Crystal & Space group & Case & Functional & Remark & Result & measured \\
\hline
YLuO₃ & P3m1 & - & PBE & - & C13 95.64 GPa; C33 180.3 GPa; C44 80.25 GPa; Hill-averaged Poisson ratio 0.374; isotropic aggregate VP 5.054 km/s; transverse sound velocity vt of the polycrystalline aggregate 2.270 km/s & - \\
CaPbPt₆O₈ & Pm-3 & - & PBE & - & mean atomic volume 12.9 Å³/atom & - \\
D022 VAl₃ & I4/mmm & - & PBE & - & near-Fermi-level density of states (DOS, window half-width ≈ 0.2 eV) 0.197 states/eV per atom; average vF 2.147 10⁵ m/s & - \\
In₂TeS & Fmmm & (001) in-plane biaxial strain of +0.8% & PET-MAD-S 1.6 (machine-learned potential) & - & E_strain 0.530 meV/atom; mean in-plane stress (negative in compression) 0.366 GPa & - \\
SiSn & P3m1 & - & GFN1-xTB (tight binding) & - & C44 17.74 GPa; Hill-averaged Poisson ratio 0.343; empirical-model Hv 3.179 GPa; isotropic aggregate VP 4.447 km/s; transverse sound velocity vt of the polycrystalline aggregate 2.177 km/s; Debye temperature from elastic constants 241.3 K & - \\
Ba₂SrTi₃O₉ & Cmmm & +2.4% axial strain along [100] at fixed cross-section & r²SCAN & - & calculated lowest direct bandgap 2.279 eV & - \\
Zr₂Al & I4/mcm & +1% biaxial strain in (001), no Poisson relaxation & PBE & - & near-Fermi-level density of states (DOS, window half-width ≈ 0.2 eV) 1.166 states/eV per atom & - \\
BaCoGe₂ & Pnma & - & PBE & - & largest local magnetic moment (spin contribution) 0.000 μB & - \\
cubic CsPbCl₃ & - & (001) in-plane biaxial strain of +0.8% & HSE06@PBE & - & calculated lowest direct bandgap 2.819 eV & - \\
HfRu₂VO₈ & P-4m2 & - & r²SCAN & - & mass per unit volume 6.370 g/cm^3; average nearest-neighbour interatomic distance 1.947 Å; unit-cell edge length a 3.820 Å; unit-cell edge length c 9.995 Å; average of the 6 shortest interatomic distances from the Ru site 1.994 Å & - \\
SnSiO4 & P21 & - & PBE & - & mean atomic volume 18.5 Å³/atom & - \\
CuCdC2O6 & R-3 & - & MACE-MPA-0 (machine-learned potential) & - & formation enthalpy -1.33 eV/atom & - \\
tetrataenite (NiFe) & - & [001] axis strained uniaxially by -1.5% & PBEsol & - & near-Fermi-level density of states (DOS, window half-width ≈ 0.2 eV) 0.650 states/eV per atom; average vF 4.558 10⁵ m/s; spin polarization ratio near the Fermi energy -46.29 %; largest local magnetic moment (spin contribution) 2.667 μB & unstrained Fe0.5Ni0.5 (alloy, Fm-3m): ordered moment = 2.54 μB (single crystal, for Fe, 300 K, disordered, neutron scattering) \\
HfZrSnSe6 & - & sheet, +3% biaxial strain in its plane & PBEsol & - & ionization potential 5.99 eV & - \\
TaNbN₂ & Imm2 & - & PBE & without LO-TO splitting & maximum zone-center phonon frequency (no LO-TO splitting) 580 1/cm & - \\
orthorhombic GeS & Pnma & (100) in-plane biaxial strain of +3% & rev-vdW-DF2 & - & longest center-to-vertex distance in the Ge coordination polyhedron 2.494 Å; lattice strain Δd/d0 of the (100) planes -1.407 % & - \\
Zn₂GeHfO₆ & R3 & (0001) in-plane biaxial strain of +1.6% & PBEsol & - & unit-cell edge length a 5.256 Å; unit-cell edge length c 13.59 Å; mass per unit volume 7.321 g/cm^3; average nearest-neighbour interatomic distance 1.963 Å; distance from zinc to the closest atom in its first coordination shell 2.009 Å; longest center-to-vertex distance in the Zn coordination polyhedron 2.252 Å & - \\
Al₂SbBr & Cm & - & PBE+D3(BJ) & - & formation enthalpy -0.17 eV/atom & - \\
In₃GaAs₄ & Cm & - & PBEsol & without LO-TO splitting & maximum zone-center phonon frequency (no LO-TO splitting) 244 1/cm & - \\
lanarkite (Pb₂SO₅) & - & +2% biaxial strain in (001), no Poisson relaxation & revPBE & - & calculated band gap 3.17 eV & - \\
CsCl-type BeNi & - & +1.6% biaxial strain in (001), no Poisson relaxation & PET-MAD-S 1.6 (machine-learned potential) & without LO-TO splitting & maximum zone-center phonon frequency (no LO-TO splitting) 474 1/cm & - \\
NiNbS₄ & P-6m2 & (0001) in-plane biaxial strain of +2.4% & vdW-DF-cx & - & mean atomic volume 18.5 Å³/atom & - \\
spinel Co₃O₄ & - & (111) in-plane biaxial strain of +1.6% & PBEsol & - & unit-cell edge length a 8.016 Å; mass per unit volume 6.215 g/cm^3; average nearest-neighbour interatomic distance 1.904 Å; distance from oxygen to the closest atom in its first coordination shell 1.901 Å; longest center-to-vertex distance in the O coordination polyhedron 1.918 Å; lattice strain Δd/d0 of the (111) planes -1.605 % & unstrained Co3O4 (normal spinel, Fd-3m): a = 8.083 Å (powder XRD); unstrained Co3O4 (spinel, Fd-3m): density = 6.11 g/cm³ (X-ray density) \\
CaCdSnH2 & P3m1 & on the lattice of SrCdSnH2 & PBEsol & - & near-Fermi-level density of states (DOS, window half-width ≈ 0.2 eV) 0.048 states/eV per atom & - \\